Computed values

Formula; Symmetry; Case; observed; Method; Remark; Result
Na2CdSiSe4; I-4; -; -; DFT-PBEsol; -; "hole conductivity effective mass (directional harmonic mean) 1.050 m0; Voigt–Reuss–Hill shear modulus 6.41 GPa; Hill Young's modulus E_H 17.76 GPa; elastic constant C11 52.02 GPa; elastic constant C12 23.66 GPa"
CaVO3; -; (100) film, about 8 Å thick, with Se for the outermost O; -; DFT (r2SCAN); -; largest local magnetic moment (spin contribution) 1.416 μB
TiNb3C2N2; R3m; O substituting for C (next to 3 Nb and 3 Ti), 1 in 8; -; r2SCAN+D3(BJ); -; density of states within about 0.4 eV of the Fermi energy 0.324 states/eV per atom
AcSCl; F-43m; (110) surface, 7.4 Å film; -; DFT-PBEsol; -; E_vac − E_VBM 4.75 eV
Sn2TiO4; P4_2/mbc; Li substituting for Sn, 1 in 8; -; MACE-MPA-0 (machine-learned potential); -; substitution energy E_sub -1.40 eV
InSbSnS; R3m; -; -; DFT (r2SCAN); -; average volume per atom 30.9 Å3/atom
Sr5S4Se; C2/m; -; -; M05; -; "computed maximum bandgap in the neighbourhood of the Fermi energy 4.554 eV; computed energy gap between occupied and unoccupied states 4.554 eV"
NaGaSi; P6_3/mmc; (11-20) surface, 4.1 Å film; -; r2SCAN+D3(BJ); -; computed band gap 0.73 eV
Mo2GeSi3; P4mm; -; -; MACE-MPA-0 (machine-learned potential); without LO-TO splitting; highest optical phonon frequency at Γ 394 cm^-1
Ta6C3N; R3; Ge substituting for C (site 3 of 3), 1 in 12; -; rev-vdW-DF2; doubtful: it includes the strain energy of another functional's geometry; substitution energy E_sub 4.79 eV
W3CrCN3; P3m1; neutral H in an interstitial position, 32-atom cell; -; DFT (r2SCAN); -; density of states within about 0.4 eV of the Fermi energy 0.523 states/eV per atom
CaPd2GeSi; I4mm; -; -; DFT (r2SCAN); -; "a-axis lattice constant 4.232 Å; length of lattice vector c 10.04 Å; density ρ 6.528 g/cm3; nearest-neighbor distance averaged over all atoms 2.589 Å; minimum interatomic distance 2.429 Å"
Ag2CuTiS4; I-42m; Sc substituting for Ti, 1 in 4; -; DFT-PBEsol; -; density of states within about 0.4 eV of the Fermi energy 0.611 states/eV per atom
Li4V4Os4Sn3Pb; P-43m; -; -; DFT-PBEsol; -; mixing enthalpy with respect to F-43m LiVOsSn and F-43m LiVOsPb 0.221 meV/atom
Sn3GeSi9C; Cm; -; -; DFT (LDA); doubtful: it includes the strain energy of another functional's geometry; formation enthalpy 0.22 eV/atom
Mg3Pd; P6_3/mmc; -; Mg3Pd (P63cm): volume = 19.39 Å³/atom (293 K, diffraction); SevenNet-0 (machine-learned potential); -; average volume per atom 19.7 Å3/atom
Sc5GeS4; I4/m; -; -; WC; -; computed band gap 0.00 eV
YLuBiSbO8; C2; -; -; hybrid DFT (HSE06); -; formation enthalpy -2.20 eV/atom
SrMgNiGa; R3m; (11-20) surface, 8.5 Å film; -; hybrid DFT (HSE06); -; density of states within about 0.2 eV of the Fermi energy 0.518 states/eV per atom
ScCu5Ga7; C2; neutral missing Ga atom (next to 6 Cu, 7 Ga and 1 Sc), 26-atom cell; -; hybrid DFT (HSE06); -; density of states within about 0.4 eV of the Fermi energy 0.239 states/eV per atom
PdCu5; Cmmm; Cd substituting for Cu (site 1 of 3), 1 in 30; -; DFT (r2SCAN); -; density of states within about 0.4 eV of the Fermi energy 0.291 states/eV per atom
Y6In2C; Fm-3m; N substituting for C, 1 in 4; -; r2SCAN+SOC; -; density of states within about 0.4 eV of the Fermi energy 0.710 states/eV per atom
Y3MoC3; Cmcm; La substituting for Y (site 1 of 2), 8.33% La; -; DFT (r2SCAN); -; density of states within about 0.4 eV of the Fermi energy 0.389 states/eV per atom
La2Pd5Pt3Al6; Pm; -; -; rSCAN; -; "R(589 nm) 60.53 %; n at 589 nm 1.724; extinction coefficient k at 589 nm 3.171; n at 193 nm 1.630; extinction coefficient k at 193 nm 1.591"
TiPd5Sb; P4/mmm; neutral Pd antisite on the Sb site, 28-atom cell; -; HSEsol; -; density of states within about 0.4 eV of the Fermi energy 0.166 states/eV per atom
Ga2Al3As2Sb3; R3m; -; -; DFT (r2SCAN); -; formation enthalpy -0.33 eV/atom
Cd4SnSe5; I4/mmm; (100) surface, 8.1 Å film; -; hybrid DFT (HSE06); -; computed band gap 1.67 eV
MnRuBi2P2; Pm; -; -; DFT (r2SCAN); -; "average distance from P to its 4 nearest neighbors 2.450 Å; average distance from Bi to its 4 nearest neighbors 2.800 Å"
chalcopyrite ZnSnAs2; I-42d; vanadium substituting for Sn, 1 in 8; -; DFT (r2SCAN); -; "M_tot per cell 1.044 μB; largest local magnetic moment (spin contribution) 1.419 μB"
CsThS2F; P2_1/m; (100) surface, 7.9 Å film; -; DFT-PBEsol; -; E_vac − E_CBM 2.22 eV
Sc2HfSiO7; Cm; -; -; BLYP; -; "computed maximum bandgap in the neighbourhood of the Fermi energy 4.562 eV; computed energy gap between occupied and unoccupied states 4.562 eV"
Ni3Si4; C2/m; (010) surface, 3.6 Å film; -; DFT (r2SCAN); -; surface energy per unit area 1.58 J m⁻²